Simulation summary

| compound | space group | case | lab value | theory | theoretical energy gap [eV] |
|---|---|---|---|---|---|
| PtSn4 | Ccce | +2% biaxial strain in the (001) plane, other dimensions held | unstrained PtSn4 (orthorhombic PtSn4 type, Ccce): band gap 0 eV (metallic, no gap) | revPBE | 0.00 |
| AlAs | - | on the lattice of AlP | unstrained AlAs (zinc blende, F-43m): band gap 2.1 eV (photoresponse of surface barrier contact) | HSE06@PBE | 1.89 |
| ScSbSe2Te | R3m | +0.75% uniaxial strain along [1-100] | - | HSEsol | 0.72 |
| delafossite CuInO2 | - | - | - | GW (G0W0 from PBE) | 1.28 |